DFT results

Crystal	Symmetry	Case	Functional	Theoretical E_gap [eV]	lab value
AlBaGeN3	Cc	-	HSE06	4.18	-
B2MgS4	P4_2/m	-	HSE06	3.69	-
GdHg7PS7Se8Zn8	Cm	-	HSE06	1.39	-
Na4CuCl5	C2/m	-	HSE06	4.90	-
FO6TlW2	C2	-	HSE06	3.96	-
I2Na2SrTe	Ibam	-	r2SCAN+rVV10	3.17	-
RhTa7Nb7ReO40	Cm	-	r2SCANh	1.75	-
MgCdAlSi2N5	P21	-	HSE06	3.93	-
In3AlO6	R-3	-	HSE06	3.38	-
Na26ScNb7O32	P1	-	r2SCAN	3.53	-
Al17Co21PdTe2	I4mm	-	r2SCAN	0.00	-
RaBa12O6(O2)7	I4/mmm	-	HSE06	2.94	-
Al4C4Zr	P-3m1	-	HSE06	0.00	-
α-quartz-type GaAsO4	P3121	-	r2SCAN	4.14	-
Bi5Ir3Mo12O48	P1	-	HSE06	3.00	-
CuLaTe2	P2_1/c	-	an optimally tuned hybrid with spin-orbit coupling	1.06	-
trirutile Al2O6Te	-	-	HSE06	4.41	-
BaHfS3	Pnma	-	DD-r2SCANH with spin-orbit coupling	2.15	-
NaIrTl2H6	Fm-3m	-	r2SCAN	1.39	-
Bi3S6Sb	Pmc2_1	-	r2SCAN+rVV10	1.46	-
CdKLiTe2	Cmc2_1	-	HSE06	2.25	-
Cd4S2SeTe	I-42m	-	DD-RSH-CAM with spin-orbit coupling	1.87	-
silver tantalate	R-3c	-	r2SCAN+rVV10	2.27	-
CsCuHfTe3	Cmcm	-	HSE06	0.32	-
HfTe5	Cmcm	-	HSE06	0.00	band gap 0.01 eV (single crystal, 4.2 K, magneto-infrared Landau level spectroscopy)
Na3Be2ZnP3	Cmcm	start: r²SCAN	GW (G₀W₀@r2SCAN)	2.56	-
CuAl	P213	-	r2SCAN	0.00	CuAl (body-centered orthorhombic): band gap 0 eV (metallic, no gap)
O5SeSn	C2/c	-	r2SCAN+rVV10	2.62	-
AsBiO5Si	R3	-	HSE06	4.88	-
HfLu2O4Se	R-3m	-	r2SCAN	3.05	-
Al6C9MgSi4	P2_1/c	-	HSEsol	2.07	-
Be3Se4Zn	C2	-	r2SCAN+rVV10	3.10	-